Computed values

F substituting for O (next to 1 Si and 2 Ti) in TiSiO4 (space group Cmmm) (6.25% F) was studied in PBEsol, where its unit-cell parameter a equals 6.340 Å, its cell parameter along the b axis equals 6.289 Å, its c equals 2.767 Å, its average distance from the dopant site to its 3 nearest neighbors equals 2.038 Å and its relative change in volume per atom equals 0.950 %.

Within r2SCAN, TaMoN2 (space group P-3m1) is found to have a unit-cell parameter a of 2.886 Å and a c of 5.775 Å.

hexagonal CaCuP (space group P6_3/mmc, No. 194) was studied in PBE, where its unit-cell parameter a equals 4.049 Å and its c equals 7.934 Å. In experiments on CaCuP (P63/mmc), a = 4.055 Å (X-ray diffraction).

Within PBEsol, a substitutional germanium impurity at the nitrogen site (site 1 of 2) in beta-Si3N4 (space group P6_3/m, No. 176) (sublattice concentration 1/16) is found to have a unit-cell parameter a of 7.892 Å, a c of 2.911 Å, an average distance from the dopant site to its 3 nearest neighbors of 2.183 Å and a relative change in volume per atom of 6.186 %.

A substitutional indium atom (site 2 of 2) in R8 Ge (sublattice concentration 1/32) was studied in PBE, where its unit-cell parameter a equals 9.985 Å, its c equals 6.033 Å, its average distance from the dopant site to its 4 nearest neighbors equals 2.750 Å and its relative change in volume per atom equals 1.229 %.

GaBNSb (space group P3m1) was studied in PBEsol, where its unit-cell parameter a equals 3.446 Å and its c equals 5.833 Å.

Within r2SCAN, tetragonal BaZnSbF (space group P4/nmm, No. 129) is found to have a unit-cell parameter a of 4.479 Å and a c of 9.621 Å. When BaZnSbF (P4/nmm) is measured, a = 4.438 Å (powder).

Within PBEsol, a substitutional nitrogen impurity at the sulfur site in orthorhombic LaSO (space group Cmce, No. 64) (25% N doping) is found to have a unit-cell parameter a of 12.93 Å, a cell parameter along the b axis of 5.789 Å, a c of 5.788 Å, a ⟨d_NN⟩ at the dopant site of 1.670 Å and a relative change in volume per atom of -4.528 %.

rhombohedral RbAsF6 (space group R-3, No. 148) was studied in r2SCAN, where its unit-cell parameter a equals 7.420 Å, its c equals 7.453 Å, its theoretical density equals 3.847 g/cm³, its average nearest-neighbor distance ⟨d_NN⟩ equals 1.896 Å and its shortest interatomic contact equals 1.746 Å. In the lab, RbAsF6 (R-3) shows a = 7.497 Å (single crystal, single-crystal X-ray diffraction).

Within r2SCAN, Ag substituting for K in KSbO3 (space group R-3) (1 in 8) is found to have a unit-cell parameter a of 5.394 Å, a c of 18.41 Å, an average distance from the dopant site to its 6 nearest neighbors of 2.771 Å and a relative change in volume per atom of 0.444 %.

orthorhombic ordered Si1.5Ge0.5C (space group Imm2, No. 44) was studied in PBEsol, where its unit-cell parameter a equals 3.202 Å, its cell parameter along the b axis equals 10.13 Å and its c equals 4.818 Å.

Within r2SCAN, orthorhombic Y2Sc5InN8 (space group Cmmm, No. 65) is found to have a unit-cell parameter a of 6.579 Å, a cell parameter along the b axis of 9.224 Å and a c of 6.581 Å.

Within PBEsol, TaNbC2 (space group R-3m) is found to have a unit-cell parameter a of 3.144 Å, a c of 15.40 Å, a theoretical density of 11.25 g/cm³, an average nearest-neighbor distance ⟨d_NN⟩ of 2.218 Å and a shortest interatomic contact of 2.214 Å.

La substituting for Mg (site 2 of 2) in Mg2Zn5O7 (space group R3m) (1 in 6) was studied in PBEsol, where its unit-cell parameter a equals 3.277 Å, its c equals 55.22 Å, its average distance from the dopant site to its 4 nearest neighbors equals 2.254 Å and its relative change in volume per atom equals 3.611 %.

A substitutional arsenic impurity at the tellurium site in cubic PdTe2 (space group Pa-3, No. 205) (sublattice concentration 1/16) was studied in rev-vdW-DF2, where its unit-cell parameter a equals 6.610 Å, its average distance from the dopant site to its 4 nearest neighbors equals 2.670 Å and its relative change in volume per atom equals -1.315 %.

trigonal ordered Ge2.5Si0.5C (space group P3m1, No. 156) was studied in PBEsol, where its unit-cell parameter a equals 3.587 Å, its c equals 12.03 Å, its theoretical density equals 5.145 g/cm³, its average nearest-neighbor distance ⟨d_NN⟩ equals 2.132 Å and its shortest interatomic contact equals 1.990 Å.

Within PBEsol, monoclinic ordered Hf0.5Zr0.5O2 (space group P2_1/m, No. 11) is found to have a unit-cell parameter a of 5.153 Å, a cell parameter along the b axis of 3.570 Å and a c of 7.137 Å.

Within PBEsol, monoclinic ordered ZnSe0.5Te0.5 (space group P2, No. 3) is found to have a unit-cell parameter a of 7.112 Å, a cell parameter along the b axis of 4.107 Å and a c of 9.272 Å.

A substitutional boron impurity at the carbon site in rhombohedral Si3C (space group R3m, No. 160) (11.1% B doping) was studied in PBEsol, where its unit-cell parameter a equals 3.321 Å, its c equals 18.02 Å, its average distance from the dopant site to its 4 nearest neighbors equals 2.015 Å and its relative change in volume per atom equals 1.555 %.

A substitutional iron impurity at the copper site in rhombohedral CuAl (space group R-3m, No. 166) (sublattice concentration 1/16) was studied in PBEsol, where its unit-cell parameter a equals 2.740 Å, its c equals 12.21 Å, its average distance from the dopant site to its 12 nearest neighbors equals 2.645 Å and its relative change in volume per atom equals -0.634 %.

Within r2SCAN, a substitutional nitrogen impurity at the oxygen site (3-fold site) in orthorhombic Rb2Al2As2O7 (space group Imm2, No. 44) (14.3% N doping) is found to have a unit-cell parameter a of 5.455 Å, a cell parameter along the b axis of 9.711 Å, a c of 9.016 Å, an average distance from the dopant site to its 2 nearest neighbors of 1.840 Å and a relative change in volume per atom of 2.459 %.

A substitutional aluminum impurity at the cobalt site in rhombohedral CoNiTi2O6 (space group R3, No. 146) (sublattice concentration 1/4) was studied in PBE, where its unit-cell parameter a equals 5.059 Å, its c equals 13.83 Å, its average distance from the dopant site to its 6 nearest neighbors equals 1.962 Å and its relative change in volume per atom equals -1.013 %.

orthorhombic HfTiC (space group Cmmm, No. 65) was studied in r2SCAN, where its unit-cell parameter a equals 7.065 Å, its cell parameter along the b axis equals 7.667 Å and its c equals 3.252 Å.

PbSi4C5 (space group R3m) was studied in PBE, where its unit-cell parameter a equals 3.220 Å and its c equals 39.96 Å.

Within PBEsol, a substitutional lead impurity at the indium site in trigonal InAl2P3 (space group P3m1, No. 156) (-2.4% biaxial strain in the (0001) plane (cubic {111}), 1 in 4 substituted) is found to have a unit-cell parameter a of 3.866 Å, a c of 9.987 Å, an average distance from the dopant site to its 4 nearest neighbors of 2.621 Å and a relative change in volume per atom of 1.339 %.

Cl substituting for O (next to 1 Mg and 3 Zn) in Mg2CdZnO4 (space group P3m1) (25% Cl) was studied in PBEsol, where its unit-cell parameter a equals 3.393 Å, its c equals 12.33 Å, its average distance from the dopant site to its 4 nearest neighbors equals 2.592 Å and its relative change in volume per atom equals 19.09 %.

monoclinic Sn2Ge2C (space group Cm, No. 8) was studied in PBE, where its unit-cell parameter a equals 13.09 Å, its cell parameter along the b axis equals 3.948 Å, its c equals 9.984 Å, its theoretical density equals 5.798 g/cm³, its average nearest-neighbor distance ⟨d_NN⟩ equals 2.288 Å and its β (conventional cell) equals 118.8 degrees.

Within PBE+D3(BJ), trigonal Mo2SSe2Te (space group P3m1, No. 156) (ε_biaxial = +1.5%, strain plane (0001)) is found to have a unit-cell parameter a of 3.348 Å and a c of 12.71 Å.

A substitutional arsenic impurity at the silicon site (next to 9 Si, 2 Ti and 3 Zr) in orthorhombic ordered Zr0.5Ti0.5Si2 (space group F222, No. 22) (6.25% As doping) was studied in PBEsol, where its unit-cell parameter a equals 4.932 Å, its cell parameter along the b axis equals 8.433 Å, its c equals 8.744 Å, its average distance from the dopant site to its 14 nearest neighbors equals 2.914 Å and its relative change in volume per atom equals 0.427 %.

A substitutional gallium impurity at the zinc site in monoclinic ordered Mg0.6Zn0.4O (space group C2/m, No. 12) (sublattice concentration 1/6) was studied in PBE, where its unit-cell parameter a equals 10.09 Å, its cell parameter along the b axis equals 3.053 Å, its c equals 7.465 Å, its average distance from the dopant site to its 6 nearest neighbors equals 2.119 Å and its relative change in volume per atom equals 1.776 %.

trigonal ZrSnS3Se (space group P3m1, No. 156) was studied in PBE+D3(BJ), where its unit-cell parameter a equals 3.678 Å and its c equals 11.78 Å.

ZrTa2C3 (space group P-3m1) was studied in PBE, where its unit-cell parameter a equals 3.213 Å, its c equals 7.884 Å, its theoretical density equals 11.53 g/cm³, its average nearest-neighbor distance ⟨d_NN⟩ equals 2.256 Å and its shortest interatomic contact equals 2.238 Å.